At the PET-OMat-S (machine-learned potential) level, PbBe3S2Se2 (R3m) shows a cell volume per atom of 20 Å³ per atom.
According to EAM (force field), Ta (tantalum metal) (Im-3m) (+2.4% uniaxial strain along [110]) has a cell volume per atom of 18 Å³ per atom. As measured, unstrained Ta (Im-3m) has a volume of 18.01 Å³/atom (diffraction).
At the PET-OMat-S (machine-learned potential) level, GaPSe4 (I-4) (-2.4% biaxial strain in the (001) plane) shows a cell volume per atom of 28 Å³ per atom.
According to PBEsol, Ti3BaO6 (P4/mmm) has a cell volume per atom of 12 Å³ per atom.
According to PBEsol, BaSrHg10 (P6/mmm) has a cell volume per atom of 27 Å³ per atom.
According to LDA+U, H4CoO2BrCl (Cm) (no spin) (remark: doubtful: it relaxed to a cell whose proportions differ from the given one's by over 8%) has a cell volume per atom of 11 Å³ per atom.
At the LDA level, InBiSb2Te6 (R3m) (at 1 GPa) shows a cell volume per atom of 31 Å³ per atom.
According to PBEsol, A15 AuTa3 (+0.75% biaxial strain in the (001) plane) has a cell volume per atom of 18 Å³ per atom. Experiment gives unstrained AuTa3 (Pm-3n) a volume of 17.78 Å³/atom (diffraction).
According to PBE+D3(BJ), PtSnTe4 (P3m1) has a cell volume per atom of 28 Å³ per atom.
According to PBEsol, TiSi (Cmmm) has a cell volume per atom of 14 Å³ per atom.
At the PBE level, Ti2CN (P4/mmm) (at 8 GPa) shows a cell volume per atom of 10 Å³ per atom.
At the GFN1-xTB (tight binding) level, Mo3SnS8 (Imm2) (remark: doubtful: it relaxed to a cell whose proportions differ from the given one's by over 8%) shows a cell volume per atom of 18 Å³ per atom.
At the SevenNet-l3i5 (machine-learned potential) level, CdCaGeP2 (P6_3mc) (-2% uniaxial strain along [11-20]) shows a cell volume per atom of 24 Å³ per atom.
According to PET-MAD-S 1.6 (machine-learned potential), NbZrHf2Si4 (Pmm2) has a cell volume per atom of 17 Å³ per atom.
According to r2SCAN, HfSiO4 (hafnium orthosilicate) (F-43m) has a cell volume per atom of 23 Å³ per atom. Experimentally, HfSiO4 (I41/amd) has a volume of 10.73 Å³/atom (diffraction).
According to MACE-MPA-0 (machine-learned potential), TiZr2O6 (Immm) (at 3 GPa) has a cell volume per atom of 11 Å³ per atom.